First-principles data

Task: estimate the full matrix elements in PBEsol, on HSE06's bands result for MgZn7Se8 [#216].
Answer: electron mobility from full matrix elements 630 cm²/(V s)

Q: What does r²SCAN, quasi-harmonic to first order give for CaB2C16 [#65]?
A: The mean linear thermal expansion at 300 K by r2SCAN is 4.3 10⁻⁶/K, the mean linear thermal expansion from 300 to 1000 K by r2SCAN is 5.8 10⁻⁶/K, the mean Grüneisen parameter at 300 K by r2SCAN is 0.46 and the thermal pressure coefficient at 300 K by r2SCAN is 0.62 MPa/K.

Task: estimate the PBE0 result for RbScTi2O6 [#11].
Answer: formation energy -3.17 eV per atom

Q: What does r²SCAN+rVV10 give for NaLi11P4 [#221]?
A: The share of the positive part of the expansion at 300 K that modes with a negative Grüneisen parameter cancel, by r2SCAN is 0.00 % and the product of Young's modulus and the square of r2SCAN's mean linear expansion at 300 K with dispersion forces is 140.3 J/(m³ K²).

Task: estimate the DFT-HSE06 result for Ru2ZnB2 [Cmmm].
Answer: calculated band gap 0.00 eV

Q: What does DFT-r2SCAN give for the (011) surface plane of ZrWCo [#74]?
A: The surface energy is 2.62 J/m².

Task: estimate the DFT-r2SCAN result for AlB2-type CaGa2.
Answer: volume 22.8 Å³ per atom

Q: What does r²SCAN+rVV10 give for the (110) surface of beta-MnS [F-43m]?
A: The ionization potential is 5.82 eV.

Task: estimate the r²SCAN+rVV10 result for Tb4FeCr3O12 [#2].
Answer: formation energy -3.20 eV per atom

Task: estimate the DFT-PBEsol result for V3Cr3GeSi [#206].
Answer: net magnetic moment 0.00 μB per atom

In the lab, BiI (C2/m) shows a band gap of 0.09 eV (ARPES).
Q: What does DFT-HSE06 give for beta-BiI [#12]?
A: The calculated band gap is 1.12 eV.

Q: What does DFT-PBEsol give for the (10-17) surface plane of LiAl3 [#166]?
A: The surface energy is 0.86 J/m².

Task: estimate the DFT-r2SCAN result for CsBa2LaNi8P8 [#129].
Answer: volume 18.4 Å³ per atom

Q: What does DFT-r2SCAN give for Li4SnC4 [P-3m1]?
A: The density is 2.42 g/cm³, the energy above competing phases is 57 meV/atom, the cohesive energy is 4.61 eV/atom and the states at Fermi level is 0.16 per eV per atom.

Task: estimate the DFT-r2SCAN result for Ag4MoO4 [I-4].
Answer: formation energy -0.99 eV per atom

Q: What does DFT-r2SCAN give for Sn3P4 [#215]?
A: The net magnetic moment is 0.00 μB per atom.

Q: What does DFT-HSE06 give for PbTi3O7 [P21/m]?
A: The birefringence at 193 nm on HSE06's bands is 0.392 and the refractive index at 193 nm on HSE06's bands is 2.35.

Task: estimate the DFT-HSE06 result for full-Heusler Sr2AuBi.
Answer: calculated least direct gap 0.67 eV

Q: What does r²SCAN+rVV10 give for LiCdBSe3 [#9]?
A: The volume is 21.7 Å³ per atom.

Q: What does DFT-r2SCAN give for the (101) surface plane of Pt4SeS3 [#111]?
A: The surface energy is 1.05 J/m².

Q: What does Boltzmann equation in r²SCAN give for VO [Pbcm] (temperature: 300, grain: 2) (remark: without scattering by spins)?
A: The mean lattice thermal conductivity at 300 K by the Boltzmann equation in r2SCAN is 38.74 W/(m K), the lattice thermal conductivity in its worst direction at 300 K by the Boltzmann equation in r2SCAN is 33.21 W/(m K), the ratio of the best direction's lattice thermal conductivity to the worst's at 300 K by the Boltzmann equation in r2SCAN is 1.46 and the mean lattice thermal conductivity in grains of 2 nm at 300 K by the Boltzmann equation in r2SCAN is 2.45 W/(m K).

Task: estimate the DFT-PBEsol result for the (001) surface of K2Au3 [Immm].
Answer: work function 1.61 eV

Q: What does DFT-HSE06 give for MoO(SO4) [#85] (temperature: 300)?
A: The lattice thermal conductivity in its best direction at 300 K by the Boltzmann equation in HSE06 is 6.94 W/(m K), the mean lattice thermal conductivity with one isotope of each element at 300 K by the Boltzmann equation in HSE06 is 5.78 W/(m K), the share of the heat-carrying phonons' scattering that is by four-phonon collisions at 300 K by the Boltzmann equation in HSE06 is 11.2 %, the free path beyond which half of the heat is carried at 300 K by the Boltzmann equation in HSE06 is 26.1 nm, the lattice thermal conductivity along a at 300 K by the Boltzmann equation in HSE06 is 6.94 W/(m K) and the lattice thermal conductivity along b at 300 K by the Boltzmann equation in HSE06 is 6.94 W/(m K).

Q: What does DFT-r2SCAN give for Zr2Nb3Co4CuSn5 [#119]?
A: The volume is 18.1 Å³ per atom.

Task: estimate the r²SCAN+rVV10 result for BaCu [#194].
Answer: shear modulus 8 GPa and Young's modulus 20 GPa

Task: estimate the DFT-r2SCAN result for the (001) surface plane of Ca2AuIn8 [#123].
Answer: surface energy 0.59 J/m²

Task: estimate the Boltzmann equation in r²SCAN result for CdZnI4 [I41cd] (temperature: 300).
Answer: mean lattice thermal conductivity at 300 K by the Boltzmann equation in r2SCAN 0.18 W/(m K), lattice thermal conductivity in its worst direction at 300 K by the Boltzmann equation in r2SCAN 0.16 W/(m K), ratio of the best direction's lattice thermal conductivity to the worst's at 300 K by the Boltzmann equation in r2SCAN 1.50, mean width of the phonons, as a share of their frequency, in r2SCAN at 300 K 4.5 % and share of the lattice thermal conductivity that is tunnelling between modes in r2SCAN at 300 K 47 %

Q: What does an independent-particle absorption spectrum (r²SCAN, shifted to HSE06's gap) give for KYZr2Te6 [#162] (remark: by direct transitions alone, 0.59 eV above the indirect gap)?
A: The photon energy at which absorption reaches 1 per μm is 1.40 eV.

Task: estimate the DD-r²SCANH with spin-orbit coupling result for BeSnP2 [#33].
Answer: calculated band gap 1.55 eV

Q: What does perturbation theory (r²SCAN) give for Ba2AuP [#141]?
A: The electronic permittivity, as AMSET was given it is 9.6.

Task: estimate the r²SCAN, from the Fermi surface result for SrZn4Ge [#187].
Answer: mean plasma frequency 5.40 eV

Q: What does DFT-r2SCAN give for the (101) surface plane of Pd2AgHg [#123]?
A: The work function is 4.44 eV.